Calculated properties

When NbRh3 (Pm-3m) at ambient pressure is measured, the volume is 14.43 Å³/atom (diffraction). With r2SCAN, we obtain for NbRh3 (space group Pm-3m) (at 7.5 GPa) a volume of 14.2 Å³ per atom. With PET-MAD-S 1.6 (machine-learned potential), we obtain for zinc-blende GaSb a volume of 28.9 Å³ per atom. With PBEsol, we obtain for TiV3O8 (space group P2/m) (+1% biaxial strain in the (001) plane) a density of states within about 0.4 eV of the Fermi level of 0.491 states/eV per atom, a spin polarisation near the Fermi level of 81.20 %, a largest spin moment on one atom of 1.141 μB, an energy relative to the unstrained cell of 1.808 meV/atom and a mean in-plane stress, positive in tension of 3.125 GPa. Calculations on ordered Ge0.375Si0.625 (space group Cm) (+1.5% [100] uniaxial strain, lateral dimensions fixed) with PBEsol yield a hole mass (harmonic mean over directions) of 0.141 m_e, an energy relative to the unstrained cell of 2.536 meV/atom and a uniaxial stress, positive in tension of 2.555 GPa. Calculations on Nb2CN (space group P4/mmm) (+4.5% uniaxial strain along [100], other dimensions held) with r2SCAN yield a density of states within about 0.2 eV of the Fermi level of 0.459 states/eV per atom, a mean Fermi velocity of 7.709 10⁵ m/s, an energy relative to the unstrained cell of 34.40 meV/atom and a uniaxial stress, positive in tension of 21.08 GPa. Calculations on BiKO6Ti2 (space group I-42m) with r2SCAN (remark: doubtful) yield an energy of formation of -2.60 eV per atom. With PBEsol, we obtain for an ultrathin sheet of BiSbSe4Sn a mean distance to the nearest neighbour of 2.873 Å, a height between the outermost atoms of 10.40 Å, a lattice constant a of 4.092 Å and a mean distance from the Se site to its first shell of neighbours of 2.933 Å. Calculations on α2-GaTi3 ([11-20] axis strained uniaxially by -1.5%) with PET-MAD-S 1.6+D3(BJ) (machine-learned potential) yield a lowest optical phonon at the zone centre (negative if imaginary) of 147.3 cm⁻¹. With B3LYP+D3(BJ), we obtain for Li2O2Pd (space group Immm) (+2% (100) biaxial strain) a calculated smallest direct gap of 3.929 eV. Calculations on Al2GaSb3 (space group I-4m2) ([001] axis strained uniaxially by -0.5%) with PBE (remark: without LO-TO splitting) yield a top optical phonon of 326 cm⁻¹. Calculations on Cr2AlB2 (space group Cmmm) with AM05 yield a density of states within about 0.2 eV of the Fermi level of 0.497 states/eV per atom. In experiments on unstrained Ca2RuO4 (Pbca), the volume is 12.69 Å³/atom (diffraction). With PBEsol, we obtain for Ca2RuO4 (space group Cmce) (+0.75% uniaxial strain along [010]) a volume of 12.2 Å³ per atom.